Calculated properties

## ZnN2 (I4/mmm)
DFT-PBEsol results
remark: without LO-TO splitting
highest optical phonon frequency at Γ: 1895 cm⁻¹

## Pt2Si (I4/mmm)
DFT-PBEsol results
remark: without LO-TO splitting
highest optical phonon frequency at Γ: 354 cm⁻¹

## Fe4Co3Ni (Im-3m)
PET-OMat-S (machine-learned potential) results
remark: without LO-TO splitting
highest optical phonon frequency at Γ: 284 cm⁻¹

## cuprous hydride (P63mc), (10-10) biaxial strain, ε = -2%
DFT-PBEsol results
remark: without LO-TO splitting
highest optical phonon frequency at Γ: 1209 cm⁻¹

## ordered Sn1.5Si1.5N4 (Pm)
PET-OMat-S (machine-learned potential) results
remark: without LO-TO splitting
highest optical phonon frequency at Γ: 950 cm⁻¹

## wurtzite boron monophosphide, under 10 GPa pressure
WC results
remark: without LO-TO splitting
highest optical phonon frequency at Γ: 864 cm⁻¹
experimental value: BP (zinc blende, F-43m) at ambient pressure: highest zone-centre phonon = 794 cm⁻¹ (300 K, Raman scattering)

## ZnSiN2 (P3m1), at 1.5 GPa
PET-OMAD-S (machine-learned potential) results
remark: without LO-TO splitting
highest optical phonon frequency at Γ: 1006 cm⁻¹

## ordered Hf0.5Zr0.5SiSe4 (I-4m2)
MACE-MPA-0 (machine-learned potential) results
remark: without LO-TO splitting
highest optical phonon frequency at Γ: 369 cm⁻¹

## Li2PbNb2O7 (I4/mmm)
DFT-PBE results
remark: without LO-TO splitting
highest optical phonon frequency at Γ: 763 cm⁻¹

## AgBiPI (R3m)
DFT (LDA) results
remark: without LO-TO splitting
highest optical phonon frequency at Γ: 257 cm⁻¹

## PtOS (P4/nmm)
DFT-PBEsol results
remark: without LO-TO splitting
highest optical phonon frequency at Γ: 425 cm⁻¹

## hexagonal tungsten monocarbide (P-6m2), (0001) biaxial strain, ε = -0.5%
PET-OMat-S (machine-learned potential) results
remark: without LO-TO splitting
highest optical phonon frequency at Γ: 619 cm⁻¹